a (11-20)-oriented S1 Sn2 Te1 surface [R-3m] (film thickness 6.4 Å) was studied in PW91, where its work function equals 4.32 eV.
Within PBE+D3(BJ), a 2D slab of Hf1 S1 Te1 [P6_3mc] (1L) is found to have a cleaving energy of 0.42 J m⁻².
Within PET-OMat-S (machine-learned potential), a (11-20)-oriented CuPt-ordered GaAlAs2 surface (film thickness 4.1 Å) is found to have a surface energy per unit area of 0.51 J m⁻².
A 2D slab of O4 S2 Sn3 was studied in GGA-PBE, where its EA equals 4.63 eV.
a (001)-oriented cobalt monoaluminide surface [C2/m] (film thickness 15.5 Å) was studied in GGA-PBEsol (remark: doubtful), where its magnetic moment per atom equals 0.19 μB per atom.
a (10-10)-oriented Ni1 Pd1 surface [P-3m1] (film thickness 6.9 Å) was studied in GGA-PBEsol, where its computed E_g equals 0.00 eV.
a (100)-oriented Ge1 Si1 Ti2 surface [C2/m] (film thickness 4.3 Å) was studied in DFT-LDA, where its work function equals 3.89 eV.
Within r2SCAN+D3(BJ)-ATM, La3YAl4O12 [Im-3m] (remark: doubtful) is found to have a directional harmonic mean hole mass ⟨1/m_h*⟩⁻¹ of 0.871 m_e.
Within DFT-LDA, a (110)-oriented elemental silicon-I surface (9.7 Å slab, dangling bonds saturated with H) is found to have a surface energy γ relative to the bulk crystal and gas-phase H2 of -0.012 J m⁻².
Sc substituting for Mo (next to 6 S) in MoSSe [P-6m2] (1 in 8) was studied in optB88-vdW (remark: doubtful: the moment doesn't fit the electron count, so bands are partly filled on this k-mesh), where its net spin magnetic moment per cell equals 0.777 μB and its largest on-site spin moment equals 0.166 μB.
Mg substituting for In in ScInN2 [R-3m] (under +1.6% of biaxial strain in the (0001) plane ({111} on the underlying cubic axes), 1 in 7) was studied in MACE-MPA-0 (machine-learned potential), where its ΔE_sub equals -2.68 eV.
Within GGA-PBEsol, a sheet of SnGeS2Te2 (remark: doubtful) is found to have a work function of 5.26 eV.
As1 In4 P1 Sb2 [Pm] was studied in GGA-PBEsol, where its volumetric mass density equals 5.503 g/cm³, its average distance from each atom to its closest neighbor equals 2.640 Å, its unit-cell parameter a equals 6.226 Å, its unit-cell edge length b equals 4.418 Å, its lattice constant c equals 8.872 Å and its angle β between the conventional lattice vectors a and c equals 90.03 deg.
Within HSE06@PBE, a (110)-oriented aluminium nitride surface [F-43m] (film thickness 18.5 Å) is found to have an EA of 2.42 eV. In experiments on AlN (wurtzite, P63mc), the electron affinity is 1.9 eV (298 K).
Within DFT-LDA, a (001)-oriented MnP-type chromium monophosphide surface (film thickness 8.8 Å) (remark: doubtful) is found to have a density of states within about 0.2 eV of the Fermi energy of 1.099 states/eV per atom.
Within PBE+D3(BJ), the neutral Li_i defect in bismuth(III) telluride [R-3m] (35-atom supercell at +1% (0001) epitaxial strain) is found to have a maximum atomic displacement in the host lattice of 0.198 Å.
Within GGA-PBEsol, the (010) surface of Ag2CuSn [P21/m] (6.8 Å film) is found to have a density of states within about 0.2 eV of the Fermi energy of 0.331 states/eV per atom.
Within PBE0, the neutral V_Nb defect (site 4 of 4) in Nb2 P3 Ta1 [Cm] (36-atom supercell) (remark: doubtful) is found to have a net spin magnetic moment per cell of 0.500 μB and a largest on-site spin moment of 0.108 μB.
Within r2SCAN meta-GGA, a 2D slab of Cr1 H2 O2 [Cmc2_1] (2 ML) (remark: not the ground state; doubtful) is found to have a directional harmonic mean hole mass ⟨1/m_h*⟩⁻¹ of 1.934 m_e.
Within r2SCAN meta-GGA, TiTaWN3 [P3m1] is found to have a unit-cell parameter a of 2.894 Å and a lattice constant c of 8.494 Å.
Within MACE-MPA-0 (machine-learned potential), Al2 As7 In6 Sb1 [Amm2] is found to have a volume per atom of 28.7 A^3/atom.
a (100)-oriented As1 Be1 Li1 surface [P4/nmm] (film thickness 11.2 Å) was studied in HSE06 hybrid DFT, where its computed smallest direct gap equals 2.305 eV.
Within PBE+D3(BJ), the neutral V_O defect (site 1 of 3) in Cd5 O6 Zn1 [P-3m1] (36-atom supercell, elemental reference states) (remark: doubtful: it includes the strain energy of another functional's geometry) is found to have a formation enthalpy of 2.91 eV.
Within DFT-LDA, a (010)-oriented Ge2 S1 Te1 surface [Cm] (film thickness 4.0 Å) is found to have an ionization energy of 5.19 eV.
Within GGA-PBEsol, C3 Ge2 Si4 Sn1 [P3m1] is found to have a density of states within about 0.4 eV of the Fermi energy of 0.169 states/eV per atom.
Within SevenNet-l3i5 (machine-learned potential), the neutral V_H defect (site 2 of 2) in As1 Cu1 H2 O4 [Pna2_1] (32-atom supercell, elemental reference states) is found to have a formation enthalpy of 0.50 eV.
Au1 W1 [Pm-3m] was studied in DFT-LDA, where its volume per atom equals 16.1 A^3/atom.
Within PBEsol+D3(BJ), the neutral V_Na defect in C1 N1 Na1 O1 [R3m] (32-atom supercell, elemental reference states) (remark: doubtful: it includes the strain energy of another functional's geometry) is found to have a formation enthalpy of 5.13 eV.
Within GGA-PBEsol, a (11-20)-oriented C4 Si3 Sn1 surface [P3m1] (film thickness 6.4 Å) is found to have an ionization energy of 5.32 eV.
The (010) surface of Ga2AlAsSb2 [Imm2] (8.5 Å film) was studied in revPBE, where its EA equals 3.63 eV.
Within HSE06 hybrid DFT, ilmenite zinc tin trioxide is found to have a computed E_g of 2.98 eV. Measurements on ZnSnO3 (R-3) find an optical gap of 3.7 eV (at an unstated temperature, by optical absorption).
Within LAK, a 2D slab of gallium(II) selenide is found to have an ionization energy of 6.18 eV.